First-principles data

Task: estimate the an optimally tuned hybrid (PBE-based) result for trigonal KSiBO₄ (P31c).
Answer: calculated difference between the minimum direct gap and the fundamental gap with the optimally tuned hybrid functional 0.00 eV, tuned short-range exact-exchange mixing parameter 36.5 % and position variance ⟨r²⟩ − ⟨r⟩² of the tuning Wannier function 1.37 Å²

Task: estimate the r²SCAN result for rhombohedral BaGeF₆ (R3̄m).
Answer: atomic volume 13.9 Å3/atom
As measured, BaGeF6 (R-3m) has a volume of 13.63 Å³/atom (diffraction).